Ga2AlIn3P3As3 (Cm) / PET-OMAD-S (machine-learned potential) / volume per atom: 24.1 A^3/atom
Si7C (Cm) / Tersoff (force field) / volume per atom: 17.5 A^3/atom
SnGeO4 (Cmmm) / GGA-PBEsol / volume per atom: 10.8 A^3/atom
chalcopyrite MgSiP2 (I-42d) / GGA-PBEsol / volume per atom: 20.7 A^3/atom [experiment: volume = 20.65 Å³/atom (diffraction)]
Cr3TaCN3 (P3m1) / r2SCAN meta-GGA / volume per atom: 8.9 A^3/atom
AlB2P3 (Cmc21) / DFT-LDA / volume per atom: 13.8 A^3/atom
HgTe (F-43m) / BLYP / volume per atom: 40.2 A^3/atom [experiment: volume = 34.01 Å³/atom (diffraction)]
CdZn7S2Se2Te4 (Pm) / PET-OMat-S (machine-learned potential) / volume per atom: 26.4 A^3/atom
Zn4Se3Te (Amm2) / PET-MAD-S 1.6 (machine-learned potential) / volume per atom: 24.1 A^3/atom
CrNaSe2 (R-3m) / MACE-MPA-0 (machine-learned potential) / volume per atom: 21.3 A^3/atom [experiment: volume = 20.50 Å³/atom (300 K, diffraction)]
Zn4Ni3Cu (I4/mmm) / PET-OMat-S (machine-learned potential) / volume per atom: 12.2 A^3/atom
V4CaNa2O12 (P4/nbm) / PET-OMAD-S+D3(BJ) (machine-learned potential) / volume per atom: 13.4 A^3/atom
GaIn2Al2P3As2 (Pm) / GGA-PBEsol / volume per atom: 23.2 A^3/atom
GaAlIn3ScN6 (Cm) / PET-OMAD-S (machine-learned potential) / volume per atom: 13.7 A^3/atom
NiAs-type BiRh / GGA-PBE / volume per atom: 21.6 A^3/atom [experiment: volume = 20.55 Å³/atom (diffraction)]
calcite-type AlBO3 / GGA-PBEsol / volume per atom: 8.0 A^3/atom [experiment: volume = 7.91 Å³/atom (diffraction)]
Nb2O5 (Pmmn) / GGA-PBEsol / volume per atom: 13.9 A^3/atom [experiment: Nb2O5 (C2/c): volume = 11.91 Å³/atom (diffraction)]
Li4NF (I41/a) / PBEsol+D3 / volume per atom: 9.5 A^3/atom
orthorhombic tridymite (SiO2) (C2221) / Tersoff (force field) / volume per atom: 15.7 A^3/atom [experiment: volume = 15.08 Å³/atom (diffraction)]
Ga2CdSe4 (C2) / GGA-PBEsol / volume per atom: 25.3 A^3/atom [experiment: Ga2CdSe4 (I-4): volume = 25.28 Å³/atom (diffraction)]
NaLiCuW2O8 (P1) / GGA-PBE / volume per atom: 12.0 A^3/atom
SnZrSr2O6 (I4/m) / r2SCAN meta-GGA / volume per atom: 13.6 A^3/atom
HgCdTe2 (R3m) / GGA-PBEsol / volume per atom: 34.4 A^3/atom
Ti4Ge2Ni5Si (C2) / r2SCAN meta-GGA / volume per atom: 13.4 A^3/atom